Simulation summary

We ran MS1 on Tl2SnMg2Te4 in C2/m and found that its volume is 33.7 Å³/atom.
We ran HSE12s on LuNi₄Ga in F4̄3m, No. 216 and found that its lowest optical phonon at the zone centre (negative if imaginary) is 96.39 cm⁻¹.
When Er₄Au₃Li in P4/mmm, No. 123 is calculated with PET-OMat-S (machine-learned potential) (remark: not the ground state), the elastic constant C44 is 28.41 GPa, the Poisson's ratio (Hill average) is 0.312, the longitudinal speed of sound in a polycrystal is 2.886 km/s, the transverse speed of sound in a polycrystal is 1.507 km/s and the elastic Debye temperature is 176.3 K.
When NbAg₄ in I4/m, No. 87 (biaxially strained by -2% in the (001) plane) is calculated with DFT-PBEsol, the volume is 16.5 Å³/atom.
When Cu₂MgGeTe₄ in I4̄, No. 82 is calculated with PET-MAD-S 1.6 (machine-learned potential), the shear modulus (Hill average) is 18.89 GPa, the Young's modulus (Hill average) is 50.13 GPa, the elastic constant C11 is 63.39 GPa, the elastic constant C12 is 40.21 GPa, the elastic constant C13 is 41.16 GPa and the elastic constant C33 is 63.42 GPa.
When Ga3AlN4 in I-42m (-1.2% biaxial strain in the (001) plane) is calculated with PET-MAD-S 1.6 (machine-learned potential), the volume is 11.0 Å³/atom.
When MgLuZn in P6̄2m, No. 189 is calculated with SevenNet-l3i5 (machine-learned potential), the volume is 21.8 Å³/atom.
When AgPN₂ in I4̄2d, No. 122 is calculated with GAM, the elastic Debye temperature is 558.6 K.
When GaAl₃N₂As₂ in P3m1, No. 156 (fixed GaAl₃N₂P₂ cell) is calculated with DFT-PBEsol, the density of states within about 0.2 eV of the Fermi level is 0.108 states/eV per atom.
When SnZrSi₂O₇ in C2, No. 5 is calculated with DFT-PBEsol, the shear modulus (Hill average) is 58.91 GPa, the Young's modulus (Hill average) is 151.8 GPa, the Poisson's ratio (Hill average) is 0.288, the longitudinal speed of sound in a polycrystal is 6.652 km/s and the transverse speed of sound in a polycrystal is 3.630 km/s.
When ordered TiTe₀.₅Se₂.₅ in Pm, No. 6 is calculated with rVV10, the density of states within about 0.4 eV of the Fermi level is 0.274 states/eV per atom, the shear modulus (Hill average) is 15.28 GPa, the Young's modulus (Hill average) is 39.47 GPa, the highest zone-centre vibration of the computed cell is 295.8 cm⁻¹, the energy of mixing from TiSe3 and TiTe3 in the P21/m structure is 0.228 meV/atom and the Poisson's ratio (Hill average) is 0.291.
We ran DFT (r2SCAN) on ordered Sn₀.₀₆₂₅Ge₀.₇₅Si₀.₁₈₇₅ in P3m1, No. 156 (biaxially strained by -1.5% in the (0001) plane) (remark: without LO-TO splitting) and found that its highest zone-center phonon is 403 cm-1.
In experiments on TaB2 (P6/mmm), the shear modulus is 228 GPa (powder), the Young's modulus is 478 GPa (ceramic, 298 K, extrapolated to zero porosity) and the Debye temperature is 452 K (calorimetric, low temperature, acoustic modes only convention, low-temperature heat capacity). We ran PET-OMAD-S (machine-learned potential) on TaB₂ in Pmmn, No. 59 and found that its shear modulus (Hill average) is 147.6 GPa, its Young's modulus (Hill average) is 367.4 GPa, its Poisson's ratio (Hill average) is 0.245, its longitudinal speed of sound in a polycrystal is 6.309 km/s, its transverse speed of sound in a polycrystal is 3.668 km/s and its elastic Debye temperature is 558.3 K.
We ran r2SCAN+rVV10 on SnCSi₆ in Pmm2, No. 25 and found that its formation energy is 0.25 eV/atom.
When Ti₂Pd in Fmmm, No. 69 is calculated with DFT (r2SCAN), the lattice constant a is 4.391 Å, the lattice constant b is 4.387 Å, the lattice constant c is 9.922 Å, the density is 7.026 g/cm³, the mean distance to the nearest neighbour is 2.732 Å and the mean distance from Ti to its 14 nearest neighbours is 2.932 Å.
Experiment gives InTe (Fm-3m) a volume of 29.22 Å³/atom (diffraction). We ran r2SCAN+SOC on InTe in Fm3̄m, No. 225 and found that its volume is 30.3 Å³/atom.
We ran DFT (r2SCAN) on InGa₂As₃ in C222₁, No. 20 and found that its lowest optical phonon at the zone centre (negative if imaginary) is 58.55 cm⁻¹, its mean lattice thermal conductivity at 300 K is 18.19 W/(m K) and its mean lattice thermal conductivity at 300 K with a single isotope of each element is 18.31 W/(m K).
We ran hybrid DFT (HSE06) on ordered BaSe₀.₈Te₀.₂ in Immm, No. 71 and found that its transverse speed of sound in a polycrystal is 2.079 km/s and its elastic Debye temperature is 204.5 K.
When TaCu₃ in Fm3̄m, No. 225 is calculated with MACE-MPA-0 (machine-learned potential), the bulk modulus is 192 GPa.
We ran optB86b-vdW on CaPdRuGe₂ in I4̄m2, No. 119 and found that its calculated band gap is 0.00 eV.
When AgGaSiSe₄ in I4̄, No. 82 is calculated with WC, the formation energy is -0.43 eV/atom.
When Mo₃AsP₂ in R32, No. 155 is calculated with DFT (LDA), the density of states within about 0.4 eV of the Fermi level is 0.419 states/eV per atom and the energy of mixing from MoP and MoAs in the P-6m2 structure is 18.02 meV/atom.
We ran hybrid DFT (HSE06) on CsRbAg₂Te₂ in P3̄m1, No. 164 and found that its formation energy is -0.78 eV/atom.
We ran LDA (VWN) on Pt₂NiGa in P4/mmm, No. 123 (shear strain of +2.25% between the [001] and [100] directions) and found that its density of states within about 0.2 eV of the Fermi level is 0.951 states/eV per atom, its mean Fermi velocity is 2.710 10⁵ m/s and its largest spin moment on one atom is 0.000 μB.
When BaZn₃Al₄ in P4/mmm, No. 123 is calculated with DFT-PBEsol, the density of states within about 0.2 eV of the Fermi level is 0.354 states/eV per atom, the shear modulus (Hill average) is 39.22 GPa, the Young's modulus (Hill average) is 97.76 GPa, the elastic constant C11 is 109.5 GPa, the elastic constant C12 is 40.17 GPa and the elastic constant C13 is 38.99 GPa.
In the lab, ZrP (Fm-3m) shows a volume of 18.30 Å³/atom (diffraction). We ran MS0 on ZrP in Fm3̄m, No. 225 and found that its volume is 18.5 Å³/atom.
When InGaAlN₃ in P3m1, No. 156 ([0001] axis strained uniaxially by +1%) is calculated with DFT-PBEsol, the volume is 12.5 Å³/atom.
We ran DFT (r2SCAN) on Sn₂Ge₂STe₃ in R3m, No. 160 (biaxially strained by -1.5% in the (0001) plane) and found that its volume is 28.5 Å³/atom.
When Ca₃SnSe₄ in Pm3̄m, No. 221 is calculated with BEEF-vdW, the formation energy is -1.66 eV/atom.
When Rb₃WO₃F₃ in R3, No. 146 is calculated with DFT (r2SCAN), the density is 4.756 g/cm³, the mean distance to the nearest neighbour is 2.181 Å, the lattice constant a is 6.482 Å, the lattice constant c is 15.70 Å and the mean distance from the Rb site to its 6 nearest neighbours is 2.870 Å.
We ran DFT-PBEsol on Ti6InBi in P-6m2 and found that its formation energy is -0.17 eV/atom.
When Sc3Pb in P63/mmc is calculated with hybrid DFT (HSE06), the elastic constant C44 is 50.60 GPa, the Poisson's ratio (Hill average) is 0.283, the longitudinal speed of sound in a polycrystal is 4.333 km/s, the transverse speed of sound in a polycrystal is 2.384 km/s and the elastic Debye temperature is 275.6 K.